La$_{3}$Ba$_{2}$As$_{4}$ in #164 / DFT-r2SCAN / mean atomic volume: 36.6 Å3/atom
chalcopyrite MgGeP$_{2}$ / DFT-HSE06 / mean atomic volume: 22.0 Å3/atom
BeCo2O4 in Pnma / r2SCAN+U / mean atomic volume: 8.1 Å3/atom
NiHf$_{2}$As$_{2}$ in #194 / DFT-r2SCAN / mean atomic volume: 17.0 Å3/atom
SnSe in P-3m1, no spin / DFT-PBE / mean atomic volume: 35.7 Å3/atom; vs measured: SnSe (Fm-3m): volume 27.27 Å³/atom (diffraction)
InY$_{2}$ in #62 / DFT-PBE / mean atomic volume: 28.8 Å3/atom; vs measured: InY2 (P63/mmc): volume 28.26 Å³/atom (diffraction)
NaRu2O4 in P-1 / r2SCAN+rVV10 / mean atomic volume: 11.9 Å3/atom
LiNbO3-type ULiO$_{3}$ / r2SCAN+U / mean atomic volume: 12.8 Å3/atom
Ca2ScRh3 in R-3m / DFT-PBE / mean atomic volume: 19.5 Å3/atom
Ag5BeF4 in P4/n, #85 / DFT-r2SCAN / mean atomic volume: 14.9 Å3/atom
CrNaCs$_{2}$F$_{6}$ in #225 / r2SCAN+U / mean atomic volume: 16.4 Å3/atom; vs measured: CrNaCs2F6 (R-3m): volume 16.88 Å³/atom (diffraction)
ZnBa$_{6}$N$_{3}$ in #176 / DFT-r2SCAN / mean atomic volume: 33.3 Å3/atom
Pd$_{3}$Cs$_{2}$Se$_{5}$ in #8 / HSEsol / mean atomic volume: 30.8 Å3/atom
PdCdCl$_{6}$ in #148 / r2SCAN+rVV10 / mean atomic volume: 22.4 Å3/atom
AuCs$_{2}$ICl$_{6}$ in #12 / r2SCAN+rVV10 / mean atomic volume: 33.7 Å3/atom
CsMnO$_{4}$Te in #12 / PBE+U / mean atomic volume: 19.7 Å3/atom
Al$_{3}$V$_{7}$ in #8 / DFT-r2SCAN / mean atomic volume: 14.3 Å3/atom
CrTiH$_{4}$ in #166 / DFT-r2SCAN / mean atomic volume: 7.0 Å3/atom
V$_{5}$Li$_{2}$F$_{12}$ in #148 / r2SCAN+U / mean atomic volume: 12.4 Å3/atom
Ca$_{2}$SrN$_{2}$ in #60 / DFT-r2SCAN / mean atomic volume: 18.5 Å3/atom
Ru$_{3}$Sm in #221 / DFT-PBE / mean atomic volume: 17.0 Å3/atom
GaCsH$_{2}$ in #63 / DFT-r2SCAN / mean atomic volume: 22.5 Å3/atom
alpha-AgSbS2 in C2/c / r2SCAN+rVV10 / mean atomic volume: 23.2 Å3/atom; vs measured: volume 23.17 Å³/atom (diffraction)
ThNCl in P4/nmm / DFT-r2SCAN / mean atomic volume: 19.5 Å3/atom